DFT results

At the r2SCAN level, Pb3Cu8O16 (P-4, No. 81) shows a volume of 11.5 Å³/atom.
According to r2SCAN, Bi2Mg4O9 (P-3c1, No. 165) has a volume of 11.5 Å³/atom.
At the r2SCAN level, half-Heusler ThPtSn shows a volume of 26.2 Å³/atom.
According to HSE06, Lu6CdSnO12 (C2/c, No. 15) has a volume of 13.8 Å³/atom.
At the PBEsol level, MgFeAs (P4/nmm, No. 129) shows a volume of 15.0 Å³/atom.
At the r2SCAN level, VCu2Zn (I4/mmm, No. 139) shows a volume of 12.6 Å³/atom.
According to r2SCAN, Fe2InIrO6 (P-3m1, No. 164) has a volume of 11.3 Å³/atom.
At the r²SCAN+U+rVV10 level, MoF4 (I4/m, No. 87) shows a volume of 13.4 Å³/atom.
According to r2SCAN, ScW2N5 (C2/c) has a volume of 12.5 Å³/atom.
According to r2SCAN, Cs2SrSi4 (R3, No. 146) has a volume of 34.0 Å³/atom.
At the r²SCAN+rVV10 level, Sn2GeO4 (P21/c) shows a volume of 15.3 Å³/atom.
According to r2SCAN, BaMn3S4 (Cmc21, No. 36) has a volume of 23.4 Å³/atom.
At the r²SCAN+rVV10 level, Ag2AlIO6 (Fm-3m) shows a volume of 10.8 Å³/atom.
According to r2SCAN, orthorhombic Ba2SiO4 has a volume of 16.0 Å³/atom. As measured, it has a volume of 15.84 Å³/atom (diffraction).
According to r²SCAN+rVV10, Bi3InTe6 (P3m1, No. 156) has a volume of 35.6 Å³/atom.
According to r²SCAN+U+rVV10, NiZrF7 (Cc) has a volume of 12.2 Å³/atom.
At the r²SCAN+rVV10 level, Bi2SbTe5 (C2/m, No. 12) shows a volume of 34.3 Å³/atom.
According to r²SCAN+U, Lu2NiO4 (Cmc21, No. 36) has a volume of 11.7 Å³/atom.
According to HSE06, wurtzite AlN (P63mc, No. 186) has a volume of 10.4 Å³/atom. In the lab, AlN (P63mc) shows a volume of 10.43 Å³/atom (diffraction).
According to HSE06, NiPtS2 (Pmna, No. 53) has a volume of 17.3 Å³/atom.
At the r2SCAN level, Y2TiN2 (P63/mmc, No. 194) shows a volume of 16.5 Å³/atom.
At the r2SCAN level, Sr2MnOS3 (P21, No. 4) shows a volume of 21.8 Å³/atom.
According to r2SCAN, BaY3Si2 (P-1) has a volume of 31.5 Å³/atom.
At the r²SCAN+U level, BaLaV2O6 (P4/nmm, No. 129) shows a volume of 12.2 Å³/atom.
According to r2SCAN, Y2PtGe (Amm2) has a volume of 22.7 Å³/atom.
At the r²SCAN+rVV10 level, Te (Pm-3m, No. 221) shows a volume of 31.9 Å³/atom. Experiment gives Te (P3121) a volume of 33.94 Å³/atom (diffraction).
According to r²SCANh, HgAs2S4 (C2, No. 5) has a volume of 26.3 Å³/atom.
According to r²SCAN+rVV10, Mn7As3 (P4/nmm, No. 129) has a volume of 14.9 Å³/atom.
At the revTPSS level, ordered Ta0.5Nb0.5Ir4 (Amm2, No. 38) shows a volume of 14.5 Å³/atom.
According to r2SCAN, Fe4Rh3Ir9 (P-42m, No. 111) has a volume of 13.7 Å³/atom.
According to r2SCAN, Sc4Co3B4 (P6/mmm, No. 191) has a volume of 12.5 Å³/atom.
According to rev-vdW-DF2, SnGeS3 (P21/m, No. 11) has a volume of 24.0 Å³/atom. Measurements on SnGeS3 (P21/c) find a volume of 24.47 Å³/atom (diffraction).